PBE0 gives YSc2N3 (C2/m) (+1% biaxial strain in the (001) plane) a calculated smallest valence-to-conduction band gap at the same k-point of 2.407 eV.
PBEsol gives LiAgCO$_3$ (P1) (P1 order with 67% unlike pairs) a formation enthalpy of -1.3 eV per atom.
HSE06@PBE predicts that ordered Sn$_{0.5}$Ge$_{0.5}$Se (Pmc2$_1$) (-1% uniaxial strain along [100]) has a calculated band gap of 1.0 eV.
PBE gives SmMn3FeSi (P6/mmm) an atomic volume of 15 Å³/atom.
PBE predicts that BYNO (Fm$\bar{3}$m) (-0.5% biaxial strain in the (111) plane) has a lowest q = 0 optical phonon frequency ν$_{opt}$ (minus sign if imaginary) of -92.98 1/cm.
GW (G0W0@LDA) predicts that 1T-hafnium disulfide has a calculated band gap of 1.8 eV. As measured, it has a band gap of 1.96 eV (1T octahedral layered).
HSE06 predicts that Al$_2$AsBi (P3m1) (on the lattice of Al2AsSb) (remark: doubtful: the step to a band edge, which was taken from another method's bands, may not hold here) has a calculated band gap of 0.4 eV.
PET-MAD-S 1.6 (machine-learned potential) predicts that Ni$_2$GaAl$_2$ (P3m1) (+3% shear strain between [11-20] and [0001]) has a strain-induced change in total energy of 2.976 meV atom⁻¹ and a shear stress of 2.382 GPa.
LAK predicts that ordered Mg$_{0.25}$Zn$_{0.75}$S (Pm) has an electron band mass of 0.24 m0.
HSE06@PBE gives Ge2SSe3 (C2) (+2% biaxial strain in the (100) plane) a calculated smallest valence-to-conduction band gap at the same k-point of 2.726 eV.
GFN1-xTB (tight binding) predicts that ordered Sn$_{0.125}$Ge$_{0.125}$Si$_{0.75}$ (Cm) (Cm order with 50% unlike pairs) has an energy relative to the ordered P$\bar{4}$2m structure of 13.95 meV atom⁻¹.
PET-OMat-S (machine-learned potential) gives ferroelectric LiNbO3 (R3c) (-1.5% biaxial strain in the (10-10) plane) a strain-induced change in total energy of 3.471 meV atom⁻¹ and a mean in-plane stress (negative in compression) of -3.445 GPa.